First-principles data

Q: What does DFT-HSE06 give for Ti substituting for Sn in Cu2ZnSnSe4 (space group I-42m) (1 in 5)?
A: The calculated maximum gap around the Fermi energy is 1.006 eV and the calculated HOMO-LUMO gap is 1.006 eV.
Experiment gives undoped Cu2ZnSnSe4 (kesterite, I-4) a band gap of 1.0 eV (approximate value).

Task: estimate the DFT-HSE06 result for a neutral vacancy on the gallium sublattice (VGa) (site 2 of 8) in Ga8As7Sb (space group Pm, No. 6) (32-site supercell) (remark: doubtful: the moment doesn't fit the electron count, so bands are partly filled on this k-mesh).
Answer: calculated maximum gap around the Fermi energy 0.597 eV, calculated HOMO-LUMO gap 0.000 eV, total magnetic moment per cell 1.5 Bohr magnetons and maximum local spin moment 0.234 Bohr magnetons

Q: What does PBE0 give for In4Ga2AsSb5 (space group P3m1, No. 156)?
A: The calculated maximum gap around the Fermi energy is 0.731 eV and the calculated HOMO-LUMO gap is 0.731 eV.

Task: estimate the r2SCAN+rVV10 result for a neutral phosphorus-on-aluminum antisite defect (PAl) (site 1 of 5) in In2Al5P4As3 (space group R3m, No. 160) (42-site supercell).
Answer: calculated maximum gap around the Fermi energy 0.488 eV and calculated HOMO-LUMO gap 0.488 eV

Q: What does B3LYP give for Ge3Bi10Se2Te21 (space group Cm, No. 8) (mid pair)?
A: The calculated maximum gap around the Fermi energy is 1.242 eV and the calculated HOMO-LUMO gap is 1.242 eV.

Q: What does TASK give for tetragonal scheelite BiVO4 (space group I4_1/a, No. 88)?
A: The calculated maximum gap around the Fermi energy is 2.757 eV and the calculated HOMO-LUMO gap is 2.757 eV.

Task: estimate the r2SCAN+rVV10 result for Ga2Te5 (space group I4/m, No. 87).
Answer: calculated maximum gap around the Fermi energy 1.285 eV and calculated HOMO-LUMO gap 1.285 eV
In the lab, Ga2Te5 (I4/m) shows a smallest direct gap of 1.36 eV (film, optical absorption corrected for scattering).

Task: estimate the DFT-HSE06 result for Fr2NbSeBr5 (space group I4mm, No. 107).
Answer: calculated maximum gap around the Fermi energy 2.320 eV and calculated HOMO-LUMO gap 2.320 eV

Task: estimate the M06-2X result for sulfur replacing oxygen (SO) in cubic inverse perovskite Ca3GeO (1-in-8 replacement).
Answer: calculated maximum gap around the Fermi energy 2.487 eV and calculated HOMO-LUMO gap 2.487 eV
In the lab, Ca3GeO (Imma) shows an optical gap of 0.8 eV (from a Tauc plot for a direct gap, at room temperature, by diffuse reflectance, on a pressed powder).

Task: estimate the HSE12s result for β-As2Te3 (space group R-3m, No. 166).
Answer: calculated maximum gap around the Fermi energy 0.468 eV and calculated HOMO-LUMO gap 0.468 eV
In experiments on As2Te3 (amorphous), the optical gap is 0.82 eV (298 K, Tauc extrapolation, optical absorption).

Task: estimate the DD-RSH-CAM result for Sr2LuBiO6 (space group R-3, No. 148).
Answer: calculated maximum gap around the Fermi energy 4.603 eV and calculated HOMO-LUMO gap 4.603 eV

Q: What does DFT-r2SCAN give for a neutral vacancy on the gallium sublattice (VGa) (site 3 of 4) in Ga2AlPSb2 (space group P1, No. 1) (36-site supercell)?
A: The calculated maximum gap around the Fermi energy is 0.355 eV and the calculated HOMO-LUMO gap is 0.000 eV.

Task: estimate the DSH result for a neutral Cl vacancy in Rb2KRhCl6 (space group P-3m1) (30-atom cell).
Answer: calculated maximum gap around the Fermi energy 5.537 eV, calculated HOMO-LUMO gap 5.537 eV, total magnetic moment per cell 1 Bohr magnetons and maximum local spin moment 0.816 Bohr magnetons

Q: What does DFT-r2SCAN give for Zn substituting for Cu in Cu2GaAlS4 (space group I-42m) (10% Zn)?
A: The calculated maximum gap around the Fermi energy is 1.154 eV and the calculated HOMO-LUMO gap is 0.000 eV.

Task: estimate the DFT-HSE06 result for Na3Ca3AlSb4 (space group P63mc).
Answer: calculated maximum gap around the Fermi energy 1.028 eV and calculated HOMO-LUMO gap 1.028 eV

Task: estimate the DFT-r2SCAN result for Hg substituting for Cd (site 1 of 3) in Cd6ZnS7 (space group F222) (1 in 12).
Answer: calculated maximum gap around the Fermi energy 1.460 eV and calculated HOMO-LUMO gap 1.460 eV